compound; space group; system; theory; atomic volume [Å³ per atom]; lab value
Ag2ScSbS4; P2/m; -; HSE06; 20.4; -
PbInTi4N2; P-6m2; -2.4% biaxial strain parallel to (0001); r2SCAN; 14.5; -
InSbS3; Cmc2_1; -; HSE06+D3; 24.0; -
OsLaRa2O6; Fm-3m; +1% biaxial strain parallel to (001); PBEsol; 16.2; -
CdHgMgSe3; P3m1; -; LDA; 27.2; -
CaCsSbCl6; P312; -0.5% biaxial strain parallel to (0001); MACE-MPA-0 (machine-learned potential); 39.3; -
SnIn7Cu4Ni2; Pm; -; r2SCAN; 19.3; -
wurtzite-stannite SnHgAg2Se4; -; -1% [001] uniaxial strain; PBEsol; 27.3; unstrained SnHgAg2Se4 (Pmn21): volume = 27.13 Å³/atom (diffraction)
NiGeOS; P4/nmm; -; r²SCAN+rVV10; 17.1; -
Mo3Zr4; I4/mmm; -; N12; 19.1; -
BiBa2Br; R-3m; -3% biaxial strain parallel to (0001); WC; 40.4; -
V2WO6; C2; spins antiparallel between neighbouring (110) planes; PBEsol; 19.8; V2WO6 (P42/mnm): volume = 10.55 Å³/atom (diffraction)